Ta3Hf3BC5 (Cm) (under biaxial strain of -0.8% in the (001) plane) was studied in PET-OMat-S (machine-learned potential), where its volume equals 12 Å³/atom.

Within r²SCAN, Zn4CdS5 (R3m) (under biaxial strain of +2.4% in the (0001) plane) is found to have an energy relative to the unstrained cell of 9.458 meV/atom and a mean in-plane stress, positive in tension of 3.074 GPa.

GaInTe2 (P-6m2) (under biaxial strain of -0.8% in the (0001) plane) was studied in r²SCANh, where its computed smallest direct gap equals 1.336 eV.

barium stannate (BaSnO3) (P63/mmc) was studied in rev-vdW-DF2 (remark: doubtful: it includes the strain energy of another functional's geometry), where its energy of formation equals -2.2 eV/atom.

Within r²SCAN+D3(BJ)-ATM, zinc-blende tantalum carbide is found to have an energy of formation of -0.2 eV/atom. Measurements on TaC (phase not stated) find a formation enthalpy of -144.1 kJ/mol (single crystal, 298.15 K, extrapolated to x = 1 from TaC_x data, oxygen bomb calorimetry).

Within DFT-LDA, Co2GeSi (Pmn21) (remark: doubtful: it includes the strain energy of another functional's geometry) is found to have an energy of formation of -0.5 eV/atom.

Within GGA-PBE, Ga3AlN4 (Cc) (remark: doubtful: it includes the strain energy of another functional's geometry) is found to have an energy relative to the Cm order with 42% unlike pairs of -1.163 meV/atom.

Within vdW-DF-C09, InCu2ScO4 (P2/m) is found to have a volume of 13 Å³/atom.

Zn2SSe (P3m1) (+4.5% biaxial strain in the (0001) plane, other dimensions held) was studied in GGA-PBEsol, where its lowest optical phonon at the zone centre (negative if imaginary) equals 34.44 cm⁻¹.

Al2Ga4PAs5 (P3m1) was studied in PBE+D3(BJ), where its computed band gap equals 0.8 eV.

Within PET-OMAD-S (machine-learned potential), Ta4Ge3C (Pm) is found to have a lowest optical phonon at the zone centre (negative if imaginary) of -141.1 cm⁻¹.

Within PW91, NiMo (P4/mmm) is found to have a density of states within about 0.2 eV of the Fermi level of 1.052 states/eV per atom and a mean Fermi velocity of 3.936 10⁵ m/s.

Ni3CoGe2Si2 (Pmm2) (ε_[010] = -3.6%, uniaxial) was studied in r²SCAN, where its volume equals 12 Å³/atom.

Zn3MgO4 (I-42m) (under biaxial strain of +1.5% in the (100) plane) was studied in GGA-PBE, where its energy relative to the unstrained cell equals 1.566 meV/atom and its mean in-plane stress, positive in tension equals 1.407 GPa.

Within PET-OMat-S (machine-learned potential), SiSn (Pmma) is found to have a volume of 28 Å³/atom.

Within DFT-LDA, cubic lead titanate is found to have an elastic constant C44 of 103.3 GPa, a Poisson's ratio (Hill average) of 0.283, a longitudinal speed of sound in a polycrystal of 6.352 km/s, a transverse speed of sound in a polycrystal of 3.497 km/s and an elastic Debye temperature of 510.4 K. As measured, it has a C44 of 62 GPa (cubic paraelectric, 783 K). As measured, PbTiO3 (tetragonal perovskite, P4mm) has a Poisson's ratio of 0.2. As measured, PbTiO3 (P4mm) has a Debye temperature of 337 K (polycrystal, calorimetric, specific heat).

Zn2CoSb2O8 (C2/c) was studied in PBE+U, where its energy of formation equals -1.8 eV/atom.

SiO2 (Fd-3m) was studied in WC, where its computed band gap equals 5.6 eV. In experiments on SiO2 (quartz, P3121), the band gap is 9.0 eV (approximate).

CoRu2Ni (P-6m2) was studied in MACE-MPA-0 (machine-learned potential) (remark: without LO-TO splitting), where its top optical phonon equals 220 cm-1.

Within GGA-PBEsol, Zn5MgS4Te2 (P3m1) (under biaxial strain of +4.5% in the (0001) plane, other dimensions fixed) is found to have a mean distance to the nearest neighbour of 2.436 Å, a shortest distance from Te to its first shell of neighbours of 2.615 Å and a longest distance from Te to its first shell of neighbours of 2.833 Å.

Cd2CaS3 (Cmmm) was studied in LAK, where its density of states within about 0.2 eV of the Fermi level equals 0.075 states/eV per atom.

MnPtNiGe (F-43m) was studied in GGA-PBEsol, where its volume equals 13 Å³/atom.

Within r²SCAN, Zn2CaSb2 (P-3m1) (pressure: 2 GPa) is found to have a volume of 25 Å³/atom. As measured, Zn2CaSb2 (P-3m1) at ambient pressure has a volume of 25.50 Å³/atom (diffraction).

Within SevenNet-l3i5 (machine-learned potential), Al6Cu2AgCo (P3m1) is found to have a lowest optical phonon at the zone centre (negative if imaginary) of 66.79 cm⁻¹.